## marcasite-type iron diselenide (space group Pnnm, No. 58)
r²SCAN results
calculated energy gap: 0.8 eV
expt.: band gap 0.9 eV

## SnSi2O6 (space group C222, No. 21)
mBJ results
calculated energy gap: 5.3 eV

## Al3P2As (space group P3m1, No. 156), uniaxial strain ∥ [0001]: -0.5%
PBE results
mean atomic volume: 22 A^3/atom

## Mg3ZnO4 (space group Pm-3m, No. 221), 10 GPa
PBEsol results
lowest optical phonon frequency at Γ (imaginary shown as negative): 190.9 cm^-1
mean clamped-ion dielectric constant: 3.613

## Hf2TaNbN4 (space group P-6m2, No. 187)
PET-MAD-S 1.6 (machine-learned potential) results
mean atomic volume: 11 A^3/atom

## GeO2 (germanium dioxide) (space group Cc, No. 9), under biaxial strain of -1.5% in the (001) plane
PBE results
average electron effective mass: 0.49 m0

## AgTe3 (space group R3m, No. 160)
PBEsol results
density: 7.603 g/cm3
average nearest-neighbor distance: 2.900 Å
lattice parameter along the a axis: 4.076 Å
lattice parameter c: 22.35 Å
mean distance between the silver site and the 6 closest atoms: 2.826 Å
expt.: a = 8.645, c = 5.272 Å (diffraction)

## In2TeSe (space group P-6m2, No. 187), under biaxial strain of +3% in the (0001) plane
r2SCAN+D3(BJ) results
E(ε) − E(0): 12.42 meV atom⁻¹
avg. in-plane stress (+ = tension): 1.889 GPa

## Rb2GeSnIBr5 (space group Pmmm, No. 47)
revPBE+D3(BJ) results
remark: doubtful: the gap is so narrow that the bands may be inverted
harmonic average of the effective mass of holes over crystal directions: 0.036 m0

## LiScF4 (lithium scandium tetrafluoride) (space group Cmmm, No. 65), 1 GPa
PBEsol results
bulk modulus B: 68 GPa

## MnNbSe4 (space group P-6m2)
rev-vdW-DF2 results
mean atomic volume: 20 A^3/atom

## MoReS3Te (space group P3m1, No. 156), 1 GPa
PBE+D3(BJ) results
change in cell volume: -2.039 %

## hexagonal-diamond Ge (space group P63/mmc), +2.4% uniaxial strain along [11-20]
PBEsol results
mean atomic volume: 23 A^3/atom
expt.: unstrained Ge (Fd-3m): volume 22.64 Å³/atom (298 K, diffraction)

## h-boron nitride (space group P63/mmc, No. 194), uniaxial strain ∥ [11-20]: +2.4%
rev-vdW-DF2 results
remark: doubtful
harmonic average of the effective mass of holes over crystal directions: 1.012 m0

## Ti2TaRu3 (space group P4/mmm, No. 123)
SevenNet-l3i5 (machine-learned potential) results
lowest optical phonon frequency at Γ (imaginary shown as negative): -36.45 cm^-1

## SnO (tin monoxide) (space group Pmn21, No. 31)
rev-vdW-DF2 results
enthalpy of formation: -1.4 eV/atom
expt.: SnO (P4/nmm): formation enthalpy -67.7 kcal/mol (291 K)